Simulation summary

When AlB$_5$N$_6$ (P3m1, #156) (under uniaxial strain of +2% in the [1$\bar{1}$00] direction, other dimensions fixed) is calculated with HSE06@PBE, the computed E$_g$^dir is 6.194 eV. We ran GW (G0W0@PBE) on Ge$_2$Si (I$\bar{4}$m2, #119) (under biaxial strain of +2% in the (110) plane) and found that its computed E$_g$^dir is 0.994 eV. When HfGeSi$_4$N$_8$ (R3m, #160) is calculated with HSE06@PBE, the computed E$_g$^dir is 2.896 eV. When barium tin titanium oxide (Ba$_2$SnTiO$_6$) (Amm2, #38) (+1.5% [010] uniaxial strain) is calculated with PBE, the computed E$_g$^dir is 2.513 eV. We ran r2SCANh on SiO$_2$ (Fd$\bar{3}$m, #227) and found that its computed E$_g$^dir is 6.850 eV. As measured, SiO2 (P42/mnm) has an optical gap of 8.75 eV (single crystal, 290 K, optical absorption threshold). We ran GW (G0W0@PBE) on AlBN2 (P3m1) and found that its computed E$_g$^dir is 6.652 eV. We ran HSE06@PBE on In$_3$P$_2$As (Imm2, #44) and found that its computed E$_g$^dir is 0.939 eV. We ran revPBE on ordered Hf$_{0.5}$Zr$_{0.5}$O$_2$ (P2$_1$/c, #14) and found that its computed E$_g$^dir is 3.823 eV.